Simulation summary

1. ordered In₂.₅Ga₀.₅As₂N (P1, No. 1): MACE-MPA-0 (machine-learned potential) longitudinal sound velocity vl (polycrystalline) 4.207 km/s, polycrystalline transverse sound velocity 2.134 km/s, θD^el 249.9 K
2. Al (Fm-3m): PET-MAD-S 1.6 (machine-learned potential) longitudinal sound velocity vl (polycrystalline) 6.670 km/s, polycrystalline transverse sound velocity 3.334 km/s, θD^el 442.5 K; vs expt.: longitudinal speed of sound = 6420 m/s (298 K, rolled), transverse speed of sound = 3040 m/s (298 K, rolled), Debye temperature = 385 K (calorimetric, Debye fit near T = 0.3 theta)
3. Ga₈P₅N₃ (I4̄m2, No. 119): PET-MAD-S 1.6+D3(BJ) (machine-learned potential) longitudinal sound velocity vl (polycrystalline) 6.380 km/s, polycrystalline transverse sound velocity 3.624 km/s, θD^el 471.9 K
4. Ge3As4 (P-43m): PBE+D3(BJ) longitudinal sound velocity vl (polycrystalline) 4.229 km/s, polycrystalline transverse sound velocity 2.419 km/s, θD^el 281.7 K
5. rocksalt barium oxide (Fm3̄m, No. 225): MACE-MPA-0 (machine-learned potential) longitudinal sound velocity vl (polycrystalline) 4.335 km/s, polycrystalline transverse sound velocity 2.424 km/s, θD^el 287.4 K; vs expt.: longitudinal speed of sound = 4.523 km/s (rock salt, 298 K, adiabatic, Hill average of single-crystal constants, ultrasonic pulse), transverse speed of sound = 2.43 km/s (rock salt, polycrystal), Debye temperature = 291 K (NaCl structure, from elastic constants, from measured elastic constants)
6. In2Ga2AlP4As (Cm): PET-OMat-S+D3(BJ) (machine-learned potential) longitudinal sound velocity vl (polycrystalline) 5.319 km/s, polycrystalline transverse sound velocity 2.973 km/s, θD^el 348.3 K
7. NaCl-type tin monosulfide: SevenNet-0 (machine-learned potential) longitudinal sound velocity vl (polycrystalline) 3.933 km/s, polycrystalline transverse sound velocity 1.925 km/s, θD^el 220.1 K; vs expt.: SnS (Pnma): longitudinal speed of sound = 3715 m/s (ultrasonic pulse echo), transverse speed of sound = 1701 m/s (ultrasonic pulse echo); SnS (orthorhombic, Pnma): Debye temperature = 270 K (80 K)
8. InGaAlP₃ (Cm, No. 8): GGA-PBEsol longitudinal sound velocity vl (polycrystalline) 5.929 km/s, polycrystalline transverse sound velocity 3.320 km/s, θD^el 393.7 K
9. zincblende cadmium selenide: PET-MAD-S 1.6 (machine-learned potential) longitudinal sound velocity vl (polycrystalline) 3.520 km/s, polycrystalline transverse sound velocity 1.661 km/s, θD^el 181.4 K; vs expt.: CdSe (P63mc): longitudinal speed of sound = 3.68 km/s (polycrystal, 295 K, ultrasonic pulse-echo), transverse speed of sound = 1.59 km/s, Debye temperature = 181 K
10. Zr3TiCo4Sb4 (P-43m): GGA-PBEsol longitudinal sound velocity vl (polycrystalline) 5.690 km/s, polycrystalline transverse sound velocity 3.217 km/s, θD^el 408.1 K
11. In₅AlAs₄P₂ (Pmm2, No. 25): GGA-PBEsol longitudinal sound velocity vl (polycrystalline) 4.494 km/s, polycrystalline transverse sound velocity 2.445 km/s, θD^el 273.2 K
12. ordered AgAl₀.₅Ga₀.₅Te₂ (I4̄, No. 82): GGA-PBE longitudinal sound velocity vl (polycrystalline) 3.433 km/s, polycrystalline transverse sound velocity 1.756 km/s, θD^el 185.4 K
13. diamond cubic silicon (Fd3̄m, No. 227): RPBE longitudinal sound velocity vl (polycrystalline) 8.654 km/s, polycrystalline transverse sound velocity 5.264 km/s, θD^el 628.8 K; vs expt.: longitudinal speed of sound = 8433 m/s (diamond structure), transverse speed of sound = 5.84 km/s (approximate), Debye temperature = 625 K (diamond, mean value)
14. In3Ga2AlP6 (Pm): PET-OMat-S (machine-learned potential) longitudinal sound velocity vl (polycrystalline) 5.366 km/s, polycrystalline transverse sound velocity 3.010 km/s, θD^el 348.1 K
15. Na₂LiAlF₆ (Fm3̄m, No. 225): SevenNet-0 (machine-learned potential) longitudinal sound velocity vl (polycrystalline) 5.773 km/s, polycrystalline transverse sound velocity 3.280 km/s, θD^el 484.1 K
16. ordered Al₀.₂₅In₀.₇₅Sb₀.₇₅As₀.₂₅ (R3m, No. 160): MACE-MPA-0 (machine-learned potential) longitudinal sound velocity vl (polycrystalline) 3.719 km/s, polycrystalline transverse sound velocity 1.929 km/s, θD^el 200.9 K
17. spinel zinc indate (Fd3̄m, No. 227): LDA longitudinal sound velocity vl (polycrystalline) 6.007 km/s, polycrystalline transverse sound velocity 3.041 km/s, θD^el 440.0 K
18. cubic SrTiO3 (Pm-3m): SevenNet-l3i5 (machine-learned potential) longitudinal sound velocity vl (polycrystalline) 7.751 km/s, polycrystalline transverse sound velocity 4.481 km/s, θD^el 642.1 K; vs expt.: longitudinal speed of sound = 8.03 km/s (perovskite structure, polycrystal), transverse speed of sound = 4.778 km/s (perovskite, 298 K, Hill average of single-crystal elastic constants, ultrasonic pulse), Debye temperature = 515 K (from heat capacity below 9 K, on a single crystal)
19. rock-salt AlP (Fm-3m): GFN1-xTB (tight binding) longitudinal sound velocity vl (polycrystalline) 7.164 km/s, polycrystalline transverse sound velocity 3.830 km/s, θD^el 492.1 K; vs expt.: AlP (F-43m): Debye temperature = 687 K (300 K)
20. ordered Mg₀.₇₅Zn₀.₂₅S₀.₇₅Te₀.₂₅ (Amm2, No. 38): GGA-PBE longitudinal sound velocity vl (polycrystalline) 5.040 km/s, polycrystalline transverse sound velocity 2.531 km/s, θD^el 290.0 K
21. Ta (Im-3m): PET-OMat-S (machine-learned potential) longitudinal sound velocity vl (polycrystalline) 3.764 km/s, polycrystalline transverse sound velocity 1.446 km/s, θD^el 185.4 K; vs expt.: longitudinal speed of sound = 4159 m/s, or 4.159 km/s (293 K), transverse speed of sound = 2.03 km/s, Debye temperature = 247 K
22. ScAlIn₂O₆ (R3, No. 146): GGA-PBEsol longitudinal sound velocity vl (polycrystalline) 7.026 km/s, polycrystalline transverse sound velocity 3.643 km/s, θD^el 540.4 K
23. Y₂SiGeO₇ (Cm, No. 8): GGA-PBEsol longitudinal sound velocity vl (polycrystalline) 6.806 km/s, polycrystalline transverse sound velocity 3.440 km/s, θD^el 482.6 K
24. Mg₃Zn₂CdTe₆ (P31m, No. 157): GGA-PBEsol longitudinal sound velocity vl (polycrystalline) 3.570 km/s, polycrystalline transverse sound velocity 1.748 km/s, θD^el 184.8 K
25. zincblende aluminum arsenide: PET-OMat-S (machine-learned potential) longitudinal sound velocity vl (polycrystalline) 5.775 km/s, polycrystalline transverse sound velocity 3.330 km/s, θD^el 384.0 K; vs expt.: longitudinal speed of sound = 5.7 km/s (approximate, derived from GaAs/AlAs superlattice line frequencies with elastic model, along growth axis, Raman folded acoustic phonons), Debye temperature = 417 K (cubic, 300 K)
26. LuSc₃S₄ (Pm3̄m, No. 221): GGA-PBE longitudinal sound velocity vl (polycrystalline) 5.841 km/s, polycrystalline transverse sound velocity 3.252 km/s, θD^el 409.4 K
27. PbSbAsO6 (P312): GGA-PBE longitudinal sound velocity vl (polycrystalline) 5.066 km/s, polycrystalline transverse sound velocity 2.708 km/s, θD^el 371.5 K
28. Al₆As₂PSb₃ (Cm, No. 8): PET-OMat-S (machine-learned potential) longitudinal sound velocity vl (polycrystalline) 5.177 km/s, polycrystalline transverse sound velocity 2.930 km/s, θD^el 326.3 K
29. TiNiSi (F4̄3m, No. 216): MACE-MPA-0 (machine-learned potential) longitudinal sound velocity vl (polycrystalline) 6.767 km/s, polycrystalline transverse sound velocity 3.702 km/s, θD^el 504.7 K
30. Nb6AlIr (Pm-3): GGA-PBEsol longitudinal sound velocity vl (polycrystalline) 5.874 km/s, polycrystalline transverse sound velocity 3.150 km/s, θD^el 408.9 K
31. ordered CaBe₂As₁.₅P₀.₅ (Cm, No. 8): GGA-PBE longitudinal sound velocity vl (polycrystalline) 6.262 km/s, polycrystalline transverse sound velocity 3.744 km/s, θD^el 476.7 K
32. zinc-blende InAs (F-43m): PET-OMAD-S (machine-learned potential) longitudinal sound velocity vl (polycrystalline) 4.004 km/s, polycrystalline transverse sound velocity 2.173 km/s, θD^el 236.9 K; vs expt.: longitudinal speed of sound = 4.35 km/s, transverse speed of sound = 2.35 km/s, Debye temperature = 251 K (zincblende, 0 K, from elastic constants)